DFT results

[DFT-HSE06] tetragonal Pb5Ge3O8 (space group #107): onset energy of strong light absorption (abs. coeff. 10/μm) = 3.135 eV, R(589 nm) = 21.67 %, index of refraction n for 589 nm light = 2.742, k at 589 nm = 0.011, index of refraction n for 193 nm light = 1.824, k at 193 nm = 1.630
[DFT-HSE06] orthorhombic ZnCdCa2Se4 (space group #42): onset energy of strong light absorption (abs. coeff. 10/μm) = 3.668 eV, R(589 nm) = 16.08 %, index of refraction n for 589 nm light = 2.339, k at 589 nm = 0.000, index of refraction n for 193 nm light = 1.796, k at 193 nm = 1.544
[r2SCANh] triclinic CuLiMgGeSTe3 (space group #1): onset energy of strong light absorption (abs. coeff. 10/μm) = 2.026 eV, R(589 nm) = 30.97 %, index of refraction n for 589 nm light = 3.389, k at 589 nm = 0.611, index of refraction n for 193 nm light = 2.348, k at 193 nm = 1.893
[DFT-PBEsol] Ti3Si4C7 (space group R3m): onset energy of strong light absorption (abs. coeff. 10/μm) = 1.253 eV, R(589 nm) = 37.21 %, index of refraction n for 589 nm light = 3.906, k at 589 nm = 0.903, index of refraction n for 193 nm light = 2.486, k at 193 nm = 2.003
[DFT-HSE06] tetragonal WV2HfO10 (space group #75), at 2.5 GPa: onset energy of strong light absorption (abs. coeff. 10/μm) = 4.556 eV, R(589 nm) = 14.27 %, index of refraction n for 589 nm light = 2.214, k at 589 nm = 0.000, index of refraction n for 193 nm light = 1.983, k at 193 nm = 1.351
[evGW0@r2SCAN] cubic perovskite lead(II) titanate: onset energy of strong light absorption (abs. coeff. 10/μm) = 4.375 eV, R(589 nm) = 19.82 %, index of refraction n for 589 nm light = 2.605, k at 589 nm = 0.000, index of refraction n for 193 nm light = 2.505, k at 193 nm = 1.374 [experimental value: PbTiO3 (tetragonal, P4mm): refractive index 2.75 (at 589 nm)]
[GW (G₀W₀@PBE)] tetragonal bismuth(III) oxybromide, biaxially strained by -4.5% in the (001) plane, cell otherwise fixed: onset energy of strong light absorption (abs. coeff. 10/μm) = 4.922 eV, R(589 nm) = 18.38 %, index of refraction n for 589 nm light = 2.501, k at 589 nm = 0.000, index of refraction n for 193 nm light = 3.283, k at 193 nm = 2.031 [experimental value: BiOBr (layered BiOBr, P4/nmm): refractive index 2.2 (nanostructure, at 1550 nm, in the basal plane, spectral ellipsometry)]
[DFT-r2SCAN] tetragonal Y2SiCrO8 (space group #82), at 6 GPa: onset energy of strong light absorption (abs. coeff. 10/μm) = 2.091 eV, R(589 nm) = 21.47 %, index of refraction n for 589 nm light = 2.624, k at 589 nm = 0.483, index of refraction n for 193 nm light = 2.129, k at 193 nm = 0.473
[DFT-PBEsol] Sr2TiPtO6 (space group Fm-3m): onset energy of strong light absorption (abs. coeff. 10/μm) = 2.696 eV, index of refraction n for 589 nm light = 2.857, k at 589 nm = 0.079, index of refraction n for 193 nm light = 1.780, k at 193 nm = 1.274
[HSE06+D3(BJ)] orthorhombic HfO3 (space group #63), biaxially strained by +1% in the (010) plane, cell otherwise fixed: onset energy of strong light absorption (abs. coeff. 10/μm) = 7.981 eV, R(589 nm) = 9.493 %, index of refraction n for 589 nm light = 1.891, k at 589 nm = 0.000, index of refraction n for 193 nm light = 2.180, k at 193 nm = 0.022
[DFT-PBEsol] tetragonal Cu2MgGeSe4 (space group #82): onset energy of strong light absorption (abs. coeff. 10/μm) = 1.048 eV, R(589 nm) = 26.04 %, index of refraction n for 589 nm light = 2.706, k at 589 nm = 0.950, index of refraction n for 193 nm light = 2.061, k at 193 nm = 2.169
[DFT-PBEsol] monoclinic Ta2AlScO8 (space group #3): onset energy of strong light absorption (abs. coeff. 10/μm) = 4.251 eV, R(589 nm) = 16.66 %, index of refraction n for 589 nm light = 2.379, k at 589 nm = 0.000, index of refraction n for 193 nm light = 1.905, k at 193 nm = 1.448
[evGW0@r2SCAN] SrAu2GeO4 (space group I222): onset energy of strong light absorption (abs. coeff. 10/μm) = 3.486 eV, R(589 nm) = 17.04 %, index of refraction n for 589 nm light = 2.406, k at 589 nm = 0.000, index of refraction n for 193 nm light = 2.016, k at 193 nm = 0.923
[GW (G₀W₀@HSE06)] tetragonal Pb3SeTe2 (space group #139): onset energy of strong light absorption (abs. coeff. 10/μm) = 1.612 eV, R(589 nm) = 59.09 %, index of refraction n for 589 nm light = 6.622, k at 589 nm = 2.580, index of refraction n for 193 nm light = 1.174, k at 193 nm = 1.173
[DFT-r2SCAN] orthorhombic Cu2BeGeS4 (space group #40): onset energy of strong light absorption (abs. coeff. 10/μm) = 2.147 eV, R(589 nm) = 26.54 %, k at 589 nm = 0.432, index of refraction n for 193 nm light = 2.414, k at 193 nm = 1.321
[DFT-r2SCAN] tetragonal SiGe (space group #115), biaxial ε∥ = +1%, (100) plane: onset energy of strong light absorption (abs. coeff. 10/μm) = 2.143 eV, R(589 nm) = 43.54 %, index of refraction n for 589 nm light = 4.849, k at 589 nm = 0.376, index of refraction n for 193 nm light = 0.941, k at 193 nm = 2.742
[DD-PBE0] monoclinic potassium cyanide (KCN) (space group #9): onset energy of strong light absorption (abs. coeff. 10/μm) = 10.74 eV, R(589 nm) = 2.931 %, index of refraction n for 589 nm light = 1.413, k at 589 nm = 0.000, index of refraction n for 193 nm light = 1.481, k at 193 nm = 0.000 [experimental value: KCN (Fm-3m): refractive index 1.41 (single crystal, at 589 nm, 298 K)]
[DFT-PBEsol] rhombohedral HgCd3S4 (space group #160): onset energy of strong light absorption (abs. coeff. 10/μm) = 2.241 eV, R(589 nm) = 23.41 %, index of refraction n for 589 nm light = 2.811, k at 589 nm = 0.397, index of refraction n for 193 nm light = 1.989, k at 193 nm = 1.590
[DFT-r2SCAN] cubic lithium orthoarsenate (Li3AsO4) (space group #218), biaxially strained by +3% in the (001) plane, cell otherwise fixed: onset energy of strong light absorption (abs. coeff. 10/μm) = 5.515 eV, R(589 nm) = 7.028 %, index of refraction n for 589 nm light = 1.722, k at 589 nm = 0.000, index of refraction n for 193 nm light = 2.092, k at 193 nm = 0.334
[DFT-HSE06] monoclinic Nb2Mg3O8 (space group #12), -3% uniaxial deformation along [100], cell otherwise fixed: onset energy of strong light absorption (abs. coeff. 10/μm) = 6.388 eV, R(589 nm) = 10.06 %, index of refraction n for 589 nm light = 1.929, k at 589 nm = 0.000, index of refraction n for 193 nm light = 2.666, k at 193 nm = 0.171
[HSE06+D3] orthorhombic SbNO2F6 (space group #65), at 8 GPa: onset energy of strong light absorption (abs. coeff. 10/μm) = 6.901 eV, R(589 nm) = 4.404 %, index of refraction n for 589 nm light = 1.531, k at 589 nm = 0.000, index of refraction n for 193 nm light = 1.804, k at 193 nm = 0.017
[B1WC] orthorhombic SbGaS2Se (space group #36): onset energy of strong light absorption (abs. coeff. 10/μm) = 2.817 eV, R(589 nm) = 27.02 %, index of refraction n for 589 nm light = 3.165, k at 589 nm = 0.000, index of refraction n for 193 nm light = 1.773, k at 193 nm = 2.086
[DFT-HSE06] SrPbZn2O2S2 (space group P3m1), -1.2% uniaxial strain along [11-20]: onset energy of strong light absorption (abs. coeff. 10/μm) = 4.018 eV, R(589 nm) = 17.08 %, index of refraction n for 589 nm light = 2.409, k at 589 nm = 0.000, index of refraction n for 193 nm light = 2.371, k at 193 nm = 1.484
[DFT-HSE06] La2PbHfO6 (space group R3), on the lattice of La2PbTiO6: onset energy of strong light absorption (abs. coeff. 10/μm) = 4.497 eV, R(589 nm) = 12.63 %, index of refraction n for 589 nm light = 2.103, k at 589 nm = 0.000, index of refraction n for 193 nm light = 2.585, k at 193 nm = 0.693
[DFT-HSE06] orthorhombic lithium metathiogermanate (Li2GeS3) (space group #44): onset energy of strong light absorption (abs. coeff. 10/μm) = 4.372 eV, R(589 nm) = 15.81 %, index of refraction n for 589 nm light = 2.320, k at 589 nm = 0.000, index of refraction n for 193 nm light = 2.455, k at 193 nm = 1.144
[EV93] trigonal AgLi2F3 (space group #164): onset energy of strong light absorption (abs. coeff. 10/μm) = 4.126 eV, R(589 nm) = 6.980 %, index of refraction n for 589 nm light = 1.718, k at 589 nm = 0.000, index of refraction n for 193 nm light = 1.550, k at 193 nm = 0.635
[GW (G₀W₀@PBEsol)] rhombohedral KCsO8BrCl (space group #160): onset energy of strong light absorption (abs. coeff. 10/μm) = 9.261 eV, R(589 nm) = 4.242 %, index of refraction n for 589 nm light = 1.519, k at 589 nm = 0.000, index of refraction n for 193 nm light = 1.612, k at 193 nm = 0.000
[HLE17] tetragonal CuSrSeF (space group #129), biaxial ε∥ = -1.5%, (001) plane: onset energy of strong light absorption (abs. coeff. 10/μm) = 3.466 eV, R(589 nm) = 16.67 %, index of refraction n for 589 nm light = 2.380, k at 589 nm = 0.000, index of refraction n for 193 nm light = 1.988, k at 193 nm = 1.112
[DFT-PBEsol] rhombohedral K5H4Cl (space group #166): onset energy of strong light absorption (abs. coeff. 10/μm) = 3.542 eV, R(589 nm) = 7.902 %, index of refraction n for 589 nm light = 1.782, k at 589 nm = 0.000, index of refraction n for 193 nm light = 1.310, k at 193 nm = 0.371
[Hartree-Fock] tetragonal AlGa4CuTe8 (space group #111), [001] axis strained uniaxially by -3%: onset energy of strong light absorption (abs. coeff. 10/μm) = 6.420 eV, R(589 nm) = 14.85 %, index of refraction n for 589 nm light = 2.254, k at 589 nm = 0.000, index of refraction n for 193 nm light = 3.149, k at 193 nm = 0.137
[DFT-PBEsol] tetragonal ZrHf2SiO8 (space group #111): onset energy of strong light absorption (abs. coeff. 10/μm) = 5.210 eV, R(589 nm) = 15.27 %, index of refraction n for 589 nm light = 2.283, k at 589 nm = 0.000, index of refraction n for 193 nm light = 2.739
[TPSSh] tetragonal sulfur(VI) oxide (SO3) (space group #114): onset energy of strong light absorption (abs. coeff. 10/μm) = 7.973 eV, R(589 nm) = 5.967 %, index of refraction n for 589 nm light = 1.647, k at 589 nm = 0.000, index of refraction n for 193 nm light = 1.861, k at 193 nm = 0.000